DFT results

Compound, Space group, Case, Theory, Remark, Static permittivity, measured
As1 Na1 S2, "Pm, #6", -, GGA-PBEsol, doubtful, 23.1, -
Na1 S1 Se2 Tl1, "Cm, #8", -, GGA-PBEsol, doubtful, 22.4, -
Hf1 O8 Si1 Sn2, "Cmm2, #35", -, GGA-PBEsol, -, 15.6, -
Ge1 O4 Sr2, "I4/mmm, #139", under biaxial strain of +1% in the (001) plane, r²SCAN, -, 17.7, -
Ba2H3Br, P-3m1, +4.5% shear strain between [11-20] and [1-100], r²SCAN, -, 10.7, -
Lu1 Mg1 N1 O1, "Pmc21, #26", in the unit cell of MgLaNO, GGA-PBEsol, -, 11.8, -
double perovskite Ba2LuSbO6, -, -, GGA-PBEsol, -, 24.3, -
ordered BeSnP1.5As0.5, "C2, #5", "(001)-plane biaxial strain: +2.4%, cell clamped out of plane", GGA-PBEsol, doubtful, 14.1, -
S1 Zn1, "P3m1, #156", under biaxial strain of +1.6% in the (0001) plane, GGA-PBEsol, -, 9.2, "unstrained S1 Zn1 (phase not stated): static permittivity 8.32 (298 K, component 11, clamped, at 10 kHz)"
Cs1 F1 H2 Sr1, "P4/mmm, #123", -, r2SCAN+D3(BJ)-ATM, -, 13.9, -
ordered Mg0.6Zn0.4Se, "I-4m2, #119", uniaxially strained by +3% along [110], r²SCAN, -, 7.9, -
ordered AlAs0.5P0.25Sb0.25, "I-4, #82", -, GGA-PBEsol, doubtful, 12.0, -
NaCaAsO4, I-4, -, r²SCAN, -, 5.0, -
O8 Pb1 Si2 Sn1, "C2/m, #12", -, GGA-PBEsol, doubtful, 17.5, -
Al1 Li1 Mg2 Te4, "I-42m, #121", external pressure of 1.5 GPa, r²SCAN, -, 7.3, -
Al4 As4 Mg1 Se1, "R3m, #160", -, GGA-PBEsol, -, 10.9, -
Ga2 Te3, "I41md, #109", under biaxial strain of -0.75% in the (001) plane, GGA-PBEsol, doubtful, 11.0, -
Ca2InSbO6, C2/m, +0.8% biaxial strain in the (100) plane, r²SCAN, -, 35.4, -
As1 Be1 K2 P1 Rb2, "R3m, #160", "[11-20] axis strained by -3%, remaining dimensions unchanged", GGA-PBEsol, doubtful, 8.2, -
Ge6 O8 Si1, "F-43m, #216", -, GGA-PBEsol, -, 12.3, -
Bi1 Lu1 O3, "R-3, #148", external pressure of 2 GPa, r²SCAN, -, 26.9, -
Hf1 Mg3 N6 Ti1 Zr1, "C2, #5", -, GGA-PBEsol, -, 130.4, -
Cs2 S3 Si1, "C2/m, #12", uniaxially strained by -1.5% along [010], GGA-PBEsol, -, 8.1, -
9R perovskite BaSiO3, -, under biaxial strain of -1.2% in the (11-20) plane, r²SCAN, -, 18.8, "unstrained BaSiO3 (P212121): static permittivity 11.1 (polycrystal, 92.4% dense, Hakki-Coleman resonator)"
In1 K1 S2, "I-4m2, #119", -, GGA-PBEsol, -, 10.7, -
Cs2PdH6, Fm-3m, -, GGA-PBEsol, -, 5.9, -
As2 Cs1 Mg4 P1, "P4/mmm, #123", under biaxial strain of +2% in the (100) plane, GGA-PBEsol, doubtful, 15.3, -
Ca1 N4 Si2 Zn1, "I-4, #82", -, GGA-PBEsol, -, 12.2, -
scheelite-type YVO4, I41/a, -1% biaxial strain in the (100) plane, r²SCAN, -, 15.4, "unstrained YVO4 (I41/amd): static permittivity 9.9 (polycrystal, microwave dielectric measurement)"
Ca2 S2 Te2 Th1, "Cmmm, #65", -, GGA-PBEsol, doubtful, 16.7, -
Ca1 Ge1 Li2 S2 Se2, "Fmm2, #42", -, GGA-PBEsol, -, 13.6, -
F1 Te1 Y1, "C2/m, #12", -, r2SCAN+D3(BJ)-ATM, doubtful, 21.8, -